According to WC, HfTi3Si4 [P21/m] (-1.5% biaxial strain in the (001) plane) has a computed band gap of 0.00 eV.
At the r²SCAN+D3(BJ) level, In3GaSe4 [P3m1] (+0.5% uniaxial strain along [0001]) shows a computed band gap of 0.77 eV.
At the HSE06@PBE level, NaAg₂SbS₄ [I-42m] (at 4 GPa) shows a computed band gap of 1.73 eV.
At the GW (G0W0 from PBE) level, ordered Ge₀.₂₅Si₀.₇₅O₂ [Cmmm] shows a computed band gap of 6.20 eV.
According to RPBE+SOC, ScNbN2I2 [P-6m2] has a computed band gap of 0.00 eV.
At the HSE06@PBE level, H₂SeO₄ [P2₁2₁2₁] ([010] axis strained uniaxially by +0.5%) shows a computed band gap of 5.67 eV.
At the GFN1-xTB (tight binding) level, WMo₃S₄Se₄ [Cm] (ε = +4.5% along [001], all other strain components zero) shows a computed band gap of 1.01 eV.
At the DFT (PBE) level, PbSnO3 [P4/mbm] shows a computed band gap of 1.42 eV. In the lab, PbSnO3 (Fd-3m) shows a band gap of 2.8 eV (powder, UV-vis diffuse reflectance).
At the optB88-vdW level, ZrMoC₂ [R-3m] (ε = -3.6% along [0001], all other strain components zero) shows a computed band gap of 0.00 eV.
At the PBE0 level, Ba₃ZrTi₂O₉ [P4mm] (at 15 GPa) shows a computed band gap of 4.13 eV.
According to DFT (r2SCAN), NiCu₃ [Fm-3m] has a computed band gap of 0.00 eV. Experiment gives Cu0.75Ni0.25 (alloy, Fm-3m) a band gap of 0 eV (metallic, no gap).
According to WC, Li₃La [P4/mmm] has a computed band gap of 0.00 eV.